DFT results

Within DFT (r2SCAN), MnFe2PtNi2 [P4mm] (-1% biaxial strain in the (001) plane) (remark: doubtful) is found to have a mean density of states in a window of roughly ±0.4 eV centred on E_F of 0.586 states/eV per atom and a largest on-site spin moment of 3.683 Bohr magnetons. Within hybrid DFT (HSE06), Sn2CdBr6 [P-31m] is found to have a calculated minimum vertical band gap of 2.999 eV. Sc4AsTe3 [Cmmm] was studied in PET-OMAD-S (machine-learned potential), where its volume equals 23.2 Å³/atom. Sb2S2Se [Immm] was studied in hybrid DFT (HSE06) (remark: doubtful), where its calculated minimum vertical band gap equals 0.339 eV and its median photon energy hν for optical transitions equals 2.184 eV. Experiment gives Sb2S2Se (alloy, Pnma) a band gap of 1.42 eV (film, optical transmission). Within DFT-PBEsol, tetragonal lithium oxide Li2O [P42/mnm, tetragonal] is found to have a volume of 9.4 Å³/atom. Experimentally, Li2O (Fm-3m) has a volume of 8.23 Å³/atom (diffraction). Within DSH, Na2TlPS4 [I-42m] is found to have a calculated band-gap energy of 4.40 eV. tetragonal PtYPO [P4/nmm, tetragonal] was studied in LDA (VWN), where its mean density of states in a window of roughly ±0.2 eV centred on E_F equals 0.369 states/eV per atom. rhombohedral Zn2Be2STe3 [R3m, rhombohedral] was studied in GAM, where its heat of formation equals -0.14 eV per atom. Within DFT (r2SCAN), cubic potassium silver lanthanum chloride K2AgLaCl6 [Fm-3m, cubic] is found to have a calculated minimum vertical band gap of 4.033 eV. Within DFT (LDA), Fe3Ni [Immm] (on the lattice of Fe3Pt) is found to have a mean density of states in a window of roughly ±0.2 eV centred on E_F of 1.069 states/eV per atom, an average band velocity magnitude at E_F of 2.472 10⁵ m/s, a spin polarisation of the electronic states near the Fermi level of -67.38 % and a largest on-site spin moment of 2.683 Bohr magnetons. tetragonal Hg4SSe2Te [P4mm, tetragonal] was studied in DFT (r2SCAN), where its calculated band-gap energy equals 0.00 eV. Pb2AlNbO6 [Fm-3m] (+1.2% uniaxial strain along [110]) was studied in GLLB-SC, where its calculated band-gap energy equals 4.30 eV. Within DFT-PBEsol, tetragonal Zr-Mo-Ga compound Zr4MoGa3 [I4/mcm, tetragonal] (at 8 GPa) is found to have a volume of 17.3 Å³/atom. Within BEEF-vdW, NiS2 [P-3m1] is found to have a mean density of states in a window of roughly ±0.2 eV centred on E_F of 0.433 states/eV per atom, an average band velocity magnitude at E_F of 3.603 10⁵ m/s, a shear modulus (VRH average) of 23.59 GPa, an isotropic Young's modulus in the Voigt–Reuss–Hill (VRH) scheme of 60.05 GPa, a c11 of 168.9 GPa and a c12 of 55.55 GPa. Within DFT (r2SCAN), orthorhombic Pt-Al compound Pt2Al [Pmma, orthorhombic] (+1.5% biaxial strain in the (001) plane) is found to have a distance from Al to its farthest first-shell neighbor of 3.020 Å and a lattice strain Δd/d_0 of the (001) planes of -1.177 %. Sn4Cd2STe5 [P3m1] was studied in DFT (r2SCAN), where its volume equals 29.5 Å³/atom.